Computed values

tetragonal Cu2CdBr4 (I-4)
functional: HSE06
calculated direct gap E_g^dir: 2.34 eV

vacancy-ordered double perovskite rubidium hexabromoplatinate(IV)
functional: HSE06
calculated direct gap E_g^dir: 2.11 eV

tetragonal Rb2AgSbCl6 (I4/m)
functional: HSE06
calculated direct gap E_g^dir: 3.40 eV

orthorhombic copper antimony disulphide (CuSbS2) (Pnma)
functional: HSE06+D3
calculated direct gap E_g^dir: 1.88 eV
calculated energy gap including spin-orbit interaction: 1.69 eV
mass per unit volume: 5.26 g cm⁻³
ΔE vs. competing phases: -39 meV/atom
lab value: smallest direct gap = 1.45 eV (powder, diffuse reflectance), band gap = 1.4 eV (powder, diffuse reflectance), density = 4.98 g/cm³ (orthorhombic)

GaAlP2S8 (P222)
functional: HSE06
calculated direct gap E_g^dir: 3.85 eV

spodumene (LiAlSi2O6)
functional: r2SCAN
calculated direct gap E_g^dir: 6.56 eV

tetragonal RaWO4 (I41/a)
functional: r2SCAN
calculated direct gap E_g^dir: 5.35 eV

tetragonal TlCuO (I-4m2)
functional: HSE06
calculated direct gap E_g^dir: 1.69 eV

rhombohedral YInS3 (R3m)
functional: HSE06
calculated direct gap E_g^dir: 2.02 eV

trigonal CaInSeBr3 (P3m1)
functional: HSE06
calculated direct gap E_g^dir: 2.55 eV

rhombohedral Bi2Te2S (R3m)
functional: HSE06
calculated direct gap E_g^dir: 1.32 eV
lab value: Bi2Te2S (R-3m): band gap = 0.22 eV (polycrystal, from the Seebeck coefficient against temperature)

rhombohedral KYSe2 (R-3m)
functional: HSE06
calculated direct gap E_g^dir: 3.67 eV